| formula | space group | case | theory | computed E_gap [eV] | experimental value |
|---|---|---|---|---|---|
| NbVO₅ | P4/nmm | at p = 6 GPa | B1WC | 3.08 | - |
| YBi₃O₄Se₂ | Amm2 | (001)-plane biaxial strain: -1% | HSE12s | 2.18 | - |
| ZrSeTe | C2/m | -1.6% uniaxial strain along [100] | vdW-DF-cx | 0.00 | - |
| lithium indium oxide | P3m1 | using the LiTlO₂ cell parameters | B1WC | 3.28 | LiInO2 (I41/amd): optical gap 4.0 eV (from a Tauc plot, at an unstated temperature, by diffuse reflectance, on a powder) |
| NaLiK₂S₂ | C2 | - | B1WC | 3.30 | - |
| CsCaI3 | Cmcm | - | SG4 | 3.46 | - |
| NaAg₂BiBrCl₅ | P1 | - | HSE06 | 3.93 | - |
| Be₂Mg₂Se₃Te | R3m | +2% strain along the [11̄00] axis, no transverse cell relaxation | r2SCAN | 1.68 | - |
| bismuth sulfide | P4̄2₁c | - | r2SCAN | 1.55 | Bi2S3 (phase not stated): band gap 1.3 eV (direct, approximate) |
| ScAs₃Se₂Te₄ | R3m | - | HSE06 | 0.83 | - |
| bismuth tantalate | Cm | - | r2SCAN+D3(BJ) | 3.29 | BiTaO4 (phase not stated): band gap 2.7 eV |
| YZr₂Al | P4/mmm | - | HSE12 | 0.00 | - |
| CoAsO₄ | C2/m | - | B1WC | 3.49 | - |
| InGa₄Al₃P₈ | R3m | - | PBEsol | 0.94 | - |
| ordered In₀.₅Al₀.₅P | P4̄m2 | (100)-plane biaxial strain: +1.5% | LDA | 1.19 | In0.5Al0.5P (alloy, F-43m): smallest direct gap 2.61 eV (film, 6e+17 carriers per cm³, p-type cladding layer in laser structure, photoreflectance) |
| Sc₃Pd₂Au | P4/mmm | using the Sc₃Pd₂Cu cell parameters | HSE03 | 0.00 | - |